{"formula": "rocksalt zirconium carbide", "xc": "DFT (r2SCAN)", "phonon-limited resistivity at 300 K [μΩ cm]": 18.1, "experimental value": "resistivity = 43 μΩ cm (cubic, approximate)"}
{"formula": "Nb₂CGa", "sg": "P6₃/mmc", "case": "with the lattice vectors of Nb₂CP", "xc": "DFT (PBEsol)", "phonon-limited resistivity at 300 K [μΩ cm]": 18.3}
{"formula": "TaZrSi", "sg": "Ima2", "xc": "DFT (r2SCAN)", "phonon-limited resistivity at 300 K [μΩ cm]": 27.0}
{"formula": "TiNbTaAl5", "sg": "P4/mmm", "xc": "DFT (PBEsol)", "phonon-limited resistivity at 300 K [μΩ cm]": 18.1}
{"formula": "bcc tantalum", "xc": "DFT (r2SCAN)", "phonon-limited resistivity at 300 K [μΩ cm]": 14.3, "experimental value": "resistivity = 13.5 μΩ cm (body-centered cubic, 293 K)"}
{"formula": "hcp lutetium", "xc": "DFT (r2SCAN)", "phonon-limited resistivity at 300 K [μΩ cm]": 51.4, "experimental value": "resistivity = 58.2 μΩ cm (polycrystal, 295 K, handbook value)"}
{"formula": "Ta₂AsP", "sg": "P6̄m2", "xc": "DFT (r2SCAN)", "remark": "doubtful", "phonon-limited resistivity at 300 K [μΩ cm]": 22.8}
{"formula": "ZrWN", "sg": "P3m1", "case": "on the lattice of TiWN", "xc": "DFT (r2SCAN)", "phonon-limited resistivity at 300 K [μΩ cm]": 15.2}
{"formula": "D022 Pd₃Nb", "sg": "I4/mmm", "case": "under +3.6% shear between [001] and [110]", "xc": "DFT (PBEsol)", "phonon-limited resistivity at 300 K [μΩ cm]": 12.8}
{"formula": "GaTi₂C MAX phase", "sg": "P6₃/mmc", "xc": "DFT (PBEsol)", "remark": "doubtful", "phonon-limited resistivity at 300 K [μΩ cm]": 13.5}
{"formula": "MoTa₃", "sg": "P4/mmm", "xc": "DFT (r2SCAN)", "phonon-limited resistivity at 300 K [μΩ cm]": 13.1}
{"formula": "fcc silver", "case": "(001)-plane biaxial strain: +1.5%, cell clamped out of plane", "xc": "DFT (r2SCAN)", "phonon-limited resistivity at 300 K [μΩ cm]": 2.0, "experimental value": "unstrained Ag (Fm-3m): resistivity = 1.61 μΩ cm (298 K, high purity)"}
{"formula": "yttrium hexaboride (YB₆)", "sg": "Pm3̄m", "case": "at 10 GPa", "xc": "DFT (r2SCAN)", "phonon-limited resistivity at 300 K [μΩ cm]": 27.0, "experimental value": "YB6 (Pm-3m) at ambient pressure: resistivity = 38.7 μΩ cm (ceramic, 298 K, sintered)"}
{"formula": "tantalum nitride (TaN)", "sg": "P6̄2m", "case": "at 9 GPa", "xc": "DFT (PBEsol)", "phonon-limited resistivity at 300 K [μΩ cm]": 9.8, "experimental value": "TaN (ε, P-62m) at ambient pressure: resistivity = 128 μΩ cm"}
{"formula": "AlNb₂C MAX phase", "sg": "P6₃/mmc", "case": "+3.6% [0001] uniaxial strain", "xc": "DFT (PBEsol)", "phonon-limited resistivity at 300 K [μΩ cm]": 16.1, "experimental value": "unstrained AlNb2C (P63/mmc): resistivity = 39 μΩ cm (295 K)"}
{"formula": "fcc gold", "xc": "DFT (PBEsol)", "phonon-limited resistivity at 300 K [μΩ cm]": 2.4, "experimental value": "resistivity = 2.35 μΩ cm (DC)"}
{"formula": "TaNbC2", "sg": "P-4m2", "xc": "DFT (r2SCAN)", "phonon-limited resistivity at 300 K [μΩ cm]": 17.6}
{"formula": "L12 Rh₃Hf", "xc": "DFT (r2SCAN)", "phonon-limited resistivity at 300 K [μΩ cm]": 11.4}
{"formula": "TaW2", "sg": "P-3m1", "xc": "DFT (r2SCAN)", "phonon-limited resistivity at 300 K [μΩ cm]": 4.3}
{"formula": "L12 LaPd3", "sg": "Pm-3m", "case": "-3.6% biaxial strain in the (001) plane", "xc": "DFT (PBEsol)", "phonon-limited resistivity at 300 K [μΩ cm]": 7.5}
{"formula": "Nb₂ZrHfN₄", "sg": "P6̄m2", "xc": "DFT (PBEsol)", "phonon-limited resistivity at 300 K [μΩ cm]": 26.4}
{"formula": "Al₂CuIr", "sg": "P4/mmm", "case": "with the lattice vectors of NiCuAl₂", "xc": "DFT (PBEsol)", "phonon-limited resistivity at 300 K [μΩ cm]": 7.9}
{"formula": "W2NiB2", "sg": "Immm", "xc": "DFT (PBEsol)", "phonon-limited resistivity at 300 K [μΩ cm]": 24.1}
{"formula": "rocksalt titanium carbide", "xc": "DFT (r2SCAN)", "phonon-limited resistivity at 300 K [μΩ cm]": 11.8, "experimental value": "resistivity = 52.5 μΩ cm (cubic)"}